First-principles data

We ran DFT (LDA) on WMoSe2Te2 (P3m1) and found that its calculated E_g^dir is 1.120 eV. We ran PET-OMat-S (machine-learned potential) on Cs2Mg3N2S (P6/mmm) and found that its elastic stiffness coefficient c44 is 3.32 GPa. We ran DFT-PBE on Li2Be2CTe (P4mm) and found that its volume is 13.1 Å3/atom. We ran DFT-PBE on a sheet of Ga2TeSe (+1% biaxial strain in its plane) (remark: without LO-TO splitting) and found that its highest Γ-point phonon frequency is 280 cm-1. We ran DFT (LDA) on Cs2PbSnI6 (P4/m) (at 4 GPa) and found that its volume is 38.3 Å3/atom. We ran DFT-PBEsol on Sr2ScTaO6 (C2/c) (+1.5% biaxial strain in the (001) plane, other dimensions held) and found that its wavenumber of the lowest-lying optical phonon at the Brillouin zone centre (negative if imaginary) is -57.35 cm-1. When Zr3Al3C5 (P63/mmc) (on the lattice of Ti3Al3C5) is calculated with DFT-PBEsol, the mean density of states in a window of roughly ±0.4 eV centred on E_F is 0.087 states/eV per atom. When ordered Na0.75Rb0.25F (Pm-3m) is calculated with PBE+D3, the compression modulus is 35 GPa. We ran DFT-PBEsol on CsY2CAs (P4mm) (+1% biaxial strain in the (001) plane) and found that its calculated E_g^dir is 0.401 eV. When Ba2Pd4PGe3 (P4mm) is calculated with PET-OMat-S (machine-learned potential), the compression modulus is 70 GPa. When HfPtSe4 (P2/m) (-1.2% biaxial strain in the (100) plane) is calculated with PBE+D3(BJ), the volume is 22.1 Å3/atom. We ran DFT-r2SCAN on InGa2BN4 (P3m1) (at 8 GPa) and found that its orientationally averaged effective hole mass (harmonic average) is 0.553 m0. When 24R-carborundum (R3m) (+3% biaxial strain in the (0001) plane) is calculated with vdW-DF, the calculated E_g^dir is 3.047 eV. In experiments on unstrained SiC (3C, F-43m), the smallest direct gap is 6.0 eV (298 K). When ordered CuIn0.75Ga0.25O2 (P-3m1) (+1.5% biaxial strain in the (0001) plane, other dimensions held) is calculated with MACE-MPA-0 (machine-learned potential), the elastic strain energy is 4.157 meV/atom and the average in-plane normal stress (+ tensile, − compressive) is 3.121 GPa. When AlAs (aluminium arsenide) (-2% biaxial strain in the (001) plane) is calculated with DFT-PBE, the volume is 23.0 Å3/atom. When unstrained AlAs (F-43m) is measured, the volume is 22.67 Å³/atom (diffraction). We ran DFT-PBE on GaB2P3 (Cmc21) (+2.4% biaxial strain in the (100) plane) and found that its longest center-to-vertex distance in the B coordination polyhedron is 2.166 angstrom and its ε_zz (z normal to the (100) plane) is -0.619 %.